First-principles data

We ran DFT (PBE) on Ba$_4$CdO$_5$ (I4/mmm) and found that its density is 5.920 g/cm³, its mean distance to the nearest neighbour is 2.499 Å, its lattice constant a is 3.922 Å, its lattice constant c is 27.05 Å and its mean distance from the Cd site to its 6 nearest neighbours is 2.619 Å.

When La$_2$Zr$_2$O$_7$ (Cmc2$_1$) is calculated with DFT (PBEsol), the density is 5.923 g/cm³, the mean distance to the nearest neighbour is 2.117 Å, the lattice constant a is 4.054 Å, the lattice constant b is 27.52 Å, the lattice constant c is 5.752 Å and the mean distance from the Zr site to its first shell of neighbours is 2.075 Å. In the lab, La2Zr2O7 (pyrochlore, Fd-3m) shows a density of 6 g/cm³ (theoretical density from XRD lattice parameter, X-ray diffraction).

When Sc$_3$In$_2$AlN$_6$ (P3m1) is calculated with DFT (PBEsol), the density is 5.889 g/cm³, the mean distance to the nearest neighbour is 2.217 Å, the lattice constant a is 3.163 Å, the lattice constant c is 15.47 Å and the mean distance from the Al site to its 6 nearest neighbours is 2.135 Å.

We ran DFT (PBE) on Ag9InGaBi (P3m1) and found that its density is 9.778 g/cm³, its mean distance to the nearest neighbour is 2.929 Å, its lattice constant a is 6.025 Å, its lattice constant c is 7.371 Å and its mean distance from the Ga site to its 12 nearest neighbours is 2.971 Å.

We ran rev-vdW-DF2 on Pb$_3$Ta$_3$C$_4$Ge$_2$ (P3m1) and found that its density is 9.524 g/cm³, its mean distance to the nearest neighbour is 2.224 Å, its lattice constant a is 3.440 Å, its lattice constant c is 23.10 Å and its mean distance from the Pb site to its first shell of neighbours is 2.409 Å.

When AgIn (P-6m2) is calculated with DFT (PBEsol), the density is 9.283 g/cm³, the mean distance to the nearest neighbour is 2.923 Å, the lattice constant a is 3.179 Å, the lattice constant c is 4.551 Å and the mean distance from the In site to its 12 nearest neighbours is 3.051 Å.

We ran DFT (PBE) on K$_2$CuF$_4$ (C2/m) and found that its density is 3.254 g/cm³, its mean distance to the nearest neighbour is 2.206 Å, its lattice constant a is 11.45 Å, its lattice constant b is 3.424 Å, its lattice constant c is 6.470 Å and its β of the conventional cell is 118.8 °. Measurements on K2CuF4 (tetragonal) find a density of 3.31 g/cm³ (298 K, X-ray density).

When Ga3AlN4 (Pm) (Pm order with 33% unlike pairs) is calculated with DFT (PBEsol), the density is 5.446 g/cm³, the mean distance to the nearest neighbour is 1.921 Å, the lattice constant a is 5.477 Å, the lattice constant b is 3.164 Å, the lattice constant c is 10.28 Å and the β of the conventional cell is 90.01 °.

We ran r2SCAN meta-GGA on Pb$_2$HfSnO$_6$ (P4mm) (P4mm ordering, 33% unlike pairs) and found that its density is 9.607 g/cm³ and its mean distance to the nearest neighbour is 2.143 Å.

When FeCoB (Ima2) is calculated with DFT (PBEsol), the density is 8.136 g/cm³, the mean distance to the nearest neighbour is 2.104 Å, the lattice constant a is 4.148 Å, the lattice constant b is 4.976 Å, the lattice constant c is 4.968 Å and the mean distance from the Co site to its 15 nearest neighbours is 2.446 Å.

When YSc$_4$GaN$_6$ (C2) is calculated with DFT (PBE), the density is 4.939 g/cm³, the mean distance to the nearest neighbour is 2.227 Å, the lattice constant a is 5.581 Å, the lattice constant b is 9.656 Å, the lattice constant c is 5.591 Å and the β of the conventional cell is 109.5 °.

We ran DFT-LDA on RbScO$_2$ (R$\bar{3}$m) and found that its density is 4.839 g/cm³, its mean distance to the nearest neighbour is 2.295 Å, its lattice constant a is 3.202 Å, its lattice constant c is 18.83 Å and its mean distance from the Rb site to its 6 nearest neighbours is 2.778 Å. When it is measured, a = 3.25, c = 19.2 Å (powder, X-ray diffraction).

We ran DFT (PBEsol) on Cu$_3$Sn (P$\bar{6}$m2) and found that its density is 8.527 g/cm³, its mean distance to the nearest neighbour is 2.544 Å, its lattice constant a is 2.969 Å, its lattice constant c is 7.889 Å and its mean distance from the Sn site to its 12 nearest neighbours is 2.865 Å. Experimentally, Cu3Sn (phase not stated) has a density of 8.9 g/cm³ (298 K).

We ran DFT (PBEsol) on BaSrHf2O6 (P4/mmm, #123) and found that its density is 8.042 g/cm³, its mean distance to the nearest neighbour is 2.230 Å, its lattice constant a is 5.829 Å, its lattice constant c is 4.120 Å and its mean distance from the Hf site to its 6 nearest neighbours is 2.061 Å.

When Ca$_2$TiMnO$_6$ (P4/mmm) is calculated with DFT (PBEsol), the density is 4.300 g/cm³, the mean distance to the nearest neighbour is 2.027 Å, the lattice constant a is 5.325 Å, the lattice constant c is 3.799 Å and the mean distance from the Mn site to its 6 nearest neighbours is 1.866 Å.

We ran DFT (PBE) on Pb$_3$ZnS$_2$Se$_2$ (I4/mmm) and found that its density is 7.175 g/cm³, its mean distance to the nearest neighbour is 2.782 Å, its lattice constant a is 5.969 Å, its lattice constant c is 11.81 Å and its mean distance from the Pb site to its 6 nearest neighbours is 3.041 Å.